Computed values

r2SCAN predicts that MgAs2 [I4122] has a formation energy from the elements of -0.42 eV atom⁻¹. r2SCAN predicts that a neon interstitial defect in V4C3 [Cmmm] has an E_b of one added Ne atom of -5.46 eV, an effective volume of one added neon atom of 11.1 Å3 and a change in total magnetic moment of the cell on adding one Ne atom of 0.00 Bohr magnetons. r²SCAN, harmonic predicts that Ag2GaTe3 [Cc] has a lowest Γ-point optical phonon frequency (r2SCAN, negative if imaginary) of 29 1/cm, a highest q = 0 phonon frequency from the analytic part of the r2SCAN dynamical matrix of 204 1/cm, a lowest wavenumber of the cell-doubling phonons calculated with r2SCAN (negative if imaginary) of 23 1/cm, a max. imag. phonon freq. (r2SCAN, listed as negative, 0 if none) of 0 1/cm, a maximum phonon frequency (r2SCAN) of 206 1/cm and an average phonon frequency ⟨ω⟩ calculated with r2SCAN of 107 1/cm. r2SCAN predicts that Hf5Ga3 [P63/mcm] has a bulk modulus of 128 GPa. r2SCAN predicts that Sn3SiO5 (010) [Cc] has a surface energy γ of 0.67 J/m^2. HSE06 gives Co2P5O16 [P2/c] a volume per atom of 14.1 Å³/atom. HSE06 gives BaAl4S7 [Pmn21] a calculated smallest valence-to-conduction band separation at the same k-point of 4.36 eV and a calculated E_g (with SOC) of 4.15 eV. r2SCAN gives Cu3Al [Pmmn] a modulus of rigidity of 53 GPa and an elastic modulus of 143 GPa. Measurements on Cu3Al (bcc, Im-3m) find a Young's modulus of 81.4 GPa (polycrystal, 873 K). r2SCAN predicts that SrAg11 [I41/amd] has a density of 8.92 g/cm³, an energy above the convex hull of competing phases of 20 meV atom⁻¹, an E_coh of 2.85 eV atom⁻¹ and a Fermi-level density of states of 0.28 per eV per atom. r2SCAN gives Y3MoO6 (12-32) [R-3] a surface energy γ of 1.53 J/m^2. r2SCAN gives Y3Si2 (310) [P4/mbm] an electron work function of 3.35 eV. HSE06 gives Hg3Cd8ZrSe12 [P1] a calculated bandgap of 0.00 eV. r2SCAN gives the (001) surface of TbNi2Ge2 [I4/mmm] (no spin) a surface energy γ of 1.52 J/m^2. r2SCAN predicts that ScAgGa [P-6m2] has a density of 6.71 g/cm³, an energy above the convex hull of competing phases of 7 meV atom⁻¹, an E_coh of 3.71 eV atom⁻¹ and a Fermi-level density of states of 0.58 per eV per atom. RPBE predicts that TiNb2Mo (110) [Fm-3m] (slab: large) has a DFT-RPBE adsorption energy E_ads of H of -0.88 eV, an adsorption energy of OH calculated with the RPBE functional of -1.749 eV and a relative adsorption energy E_ad(H) − E_ad(OH) at the RPBE level of 0.87 eV. r2SCAN gives clinopyroxene MgGeO3 [C2/c] a bulk modulus of 128 GPa. As measured, MgGeO3 (C2/c) has a bulk modulus of 131 GPa (high-clinoenstatite, elastic wave velocity). HSE06 predicts that AgPS [Pbcn] has a calculated bandgap of 1.76 eV. r2SCAN predicts that MgGa2GeN4 (110) [Pmn21] (remark: about 0.6 eV more on a face of like energy) has a semilocal electron affinity χ = E_vac − E_C of 2.68 eV and an ionization potential (semilocal DFT) of 5.48 eV. HSE06 gives TiSn2O4 [P42/mbc] a calculated bandgap of 2.05 eV. Measurements on TiSn2O4 (P42/mbc) find an optical gap of 1.5 eV (roughly, the onset of the photovoltage, at an unstated temperature, by surface photovoltage spectroscopy, on a powder). r²SCAN+rVV10 gives Ag2HgSiTe3S [Cm] a volume per atom of 28.5 Å³/atom. r²SCAN+rVV10 gives ordered SnTe0.75S0.25 [P2/c] a magnetization M of 0.00 μB per atom. r²SCAN+U+rVV10 gives Ni7VO16 [P-3m1] (remark: the magnetic order is undecided) a largest local moment of 0.50 Bohr magnetons, a net magnetization of 0.05 T, an abs(P(E_F)) of 100 % and an energy by which FM order is favored over the best competing order of 0.0 meV per magnetic atom. r2SCAN predicts that a dilute He solute in YMoN2 [Pnma] has a ΔH_sol(He on N site) of 2.80 eV, a ΔH_sol(He on N site) at saturation of 2.80 eV and a He_N defect relaxation volume ΔV_rel of 2.7 Å3. r²SCAN+rVV10 gives Ba2ZnTeO6 [Fm-3m] a volume per atom of 13.4 Å³/atom.